Simulation summary

1. YCoGa in #62: PBE a 7.057 angstrom, length of lattice vector b 4.409 angstrom, cell parameter along the c axis 6.883 angstrom
2. AlPN2 in R3m: PBEsol (remark: doubtful) lowest Γ-point phonon frequency excluding acoustic modes (imaginary reported as negative) -63.58 cm⁻¹
3. WSnO4 in #52, (010) biaxial strain, ε = -1.2%: r2SCAN average electron effective mass 1.73 m_e
4. VO2(R): PBEsol average volume per atom 9.6 Å³/atom [measured: volume 9.77 Å³/atom (diffraction)]